First-principles data

We ran LDA on AlGaAsSb (space group Pmm2, #25) and found that its frequency of the lowest Γ-point optical mode (negative values denote imaginary frequencies) is 64.80 cm⁻¹.
We ran LDA+U on NiCoF4 (space group Cmmm, #65) (+3.6% biaxial strain in the (001) plane, other dimensions held) and found that its net magnetic moment μ is 0.17 μB per atom.
We ran r2SCAN on MgPdTe4 (space group P21/c) (-1% biaxial strain in the (010) plane) and found that its density of states within about 0.4 eV of the Fermi energy is 0.426 states/eV per atom.
When ScRh6C2S2 (space group Pm) (+3% biaxial strain in the (100) plane) is calculated with PET-OMat-S (machine-learned potential), the V/N is 14.1 Å³/atom.
When a sheet of HfZrS2Se2 is calculated with WC, the ionization potential is 5.74 eV.
We ran LDA on copper(II) oxide (space group P63/mmc, #194) (+3% biaxial strain in the (0001) plane) (remark: doubtful: it relaxed to a cell whose proportions differ from the given one's by over 8%) and found that its V/N is 11.2 Å³/atom. Measurements on unstrained CuO (C2/c) find a volume of 10.13 Å³/atom (diffraction).
We ran PBE on BTO (space group C2221, #20) (+0.8% biaxial strain in the (001) plane) and found that its orientationally averaged effective hole mass (harmonic average) is 1.760 m_e.
When copper is calculated with revPBE, the density of states within about 0.2 eV of the Fermi energy is 0.308 states/eV per atom and the mean carrier speed at the Fermi energy is 10.74 10⁵ m/s.